First-principles data

At the hybrid DFT (HSE06) level, Ga4BaK2Si8Te24 [P422] shows a calculated energy gap of 1.0 eV.
At the hybrid DFT (HSE06) level, Ta2Hf2Mg3N8 [C2/m] shows a calculated energy gap of 1.3 eV.
According to HSE06 with spin-orbit coupling, BeSi3As2 [P-4m2] has a calculated energy gap of 1.1 eV.
According to hybrid DFT (HSE06), GeSiO4 [P3121] has a calculated energy gap of 6.5 eV.
According to DFT (r2SCAN), Ag2Sm3Ba2NaO10 [Amm2] (remark: 4f levels left out) has a calculated energy gap of 1.2 eV.
According to DFT (r2SCAN), BaHfSe3 [Pnma] has a calculated energy gap of 0.4 eV.
At the r²SCAN+rVV10 level, hafnium diantimonide (HfSb2) [C2/m] shows a calculated energy gap of 0.0 eV.
At the hybrid DFT (HSE06) level, mercury ferrite (HgFe2O4) [Fd-3m] shows a calculated energy gap of 2.4 eV.
At the hybrid DFT (HSE06) level, Ba3TiO5 [I4/mcm] shows a calculated energy gap of 4.2 eV.
At the DFT (r2SCAN) level, Al2ZnCuGeAs3Se2 [C222] shows a calculated energy gap of 0.6 eV.
Measurements on ZnS (phase not stated) find a band gap of 3.54 eV (bulk). According to hybrid DFT (HSE06), zinc sulphide (ZnS) [P42/mnm] has a calculated energy gap of 3.6 eV.
According to DFT (r2SCAN), HfNi15Cu14H16 [P4] has a calculated energy gap of 0.0 eV.
At the DFT (PBEsol) level, YSiO [Cmcm] shows a calculated energy gap of 0.0 eV.
At the DFT (r2SCAN) level, Ba2As7Br [P21/m] shows a calculated energy gap of 1.1 eV.
According to hybrid DFT (HSE06), LaAlC3N6 [R3c] has a calculated energy gap of 4.7 eV.
Experiment gives In2Au (Fm-3m) a band gap of 0 eV (a metal, no gap). At the MS2 level, In2Au [Fm-3m] shows a calculated energy gap of 0.0 eV.
At the DFT (r2SCAN) level, Pd2MgSb [I4/mmm] shows a calculated energy gap of 0.0 eV.
According to DFT (r2SCAN), Y3Pd8Si8 [P4/mmm] has a calculated energy gap of 0.0 eV.
According to r²SCAN+U, Sr7PbCu16O24 [Pmmm] has a calculated energy gap of 1.6 eV.
At the r²SCAN+rVV10 level, AlGaTe3 [Cc] shows a calculated energy gap of 1.3 eV.
At the DFT (r2SCAN) level, Co2Fe7 [P-3m1] shows a calculated energy gap of 0.0 eV.
At the r²SCANh level, NbTa15CuAg15O48 [P1] shows a calculated energy gap of 1.8 eV.
At the r²SCAN+rVV10 level, Ni3MgB [Pm-3m] shows a calculated energy gap of 0.0 eV.
According to DD-r²SCANH with spin-orbit coupling, Ca2Cs2SbAs [Pmma] has a calculated energy gap of 2.7 eV.